1. orthorhombic CaAg2 (space group Imma, no. 74): DFT (PBEsol) E_form -0.3 eV/atom; vs experiment: formation enthalpy = -72.31 kJ/mol (KHg2 type, solution calorimetry)
2. monoclinic NaZn2AlSe3S (space group Cm, no. 8): HSE06 hybrid DFT E_form -1.0 eV/atom
3. palmierite-type Ba3Nb2O8 (space group R-3m): r2SCAN meta-GGA E_form -3.2 eV/atom
4. trigonal HgCd2SSe2 (space group P3m1, no. 156): PET-MAD-S 1.6 (machine-learned potential) E_form -0.6 eV/atom
5. rhombohedral Mg4SSeTe2 (space group R3m, no. 160): r2SCAN meta-GGA E_form -1.3 eV/atom
6. Pt3S5O (space group R3): DFT-LDA (remark: doubtful: it includes the strain energy of another functional's geometry) E_form -0.5 eV/atom
7. Ti2Ni2GeSi (space group P4mm): r²SCAN+rVV10 E_form -0.7 eV/atom
8. trigonal cadmium selenide (space group P3_221, no. 154): DFT-LDA E_form -0.5 eV/atom; vs experiment: CdSe (α, P63mc): formation enthalpy = -146.2 kJ/mol (298.15 K, vapour pressure)
9. tetragonal Hf5BN4 (space group I4/m, no. 87): AM05 E_form -1.7 eV/atom
10. tetragonal NbPdAl (space group I4mm, no. 107): r2SCAN meta-GGA E_form -0.6 eV/atom
11. orthorhombic Mo2CSi (space group Pmn2_1, no. 31): HSE06 hybrid DFT E_form -0.1 eV/atom
12. MgCd5S2Te4 (space group P3m1): PET-MAD-S 1.6 (machine-learned potential) E_form -0.7 eV/atom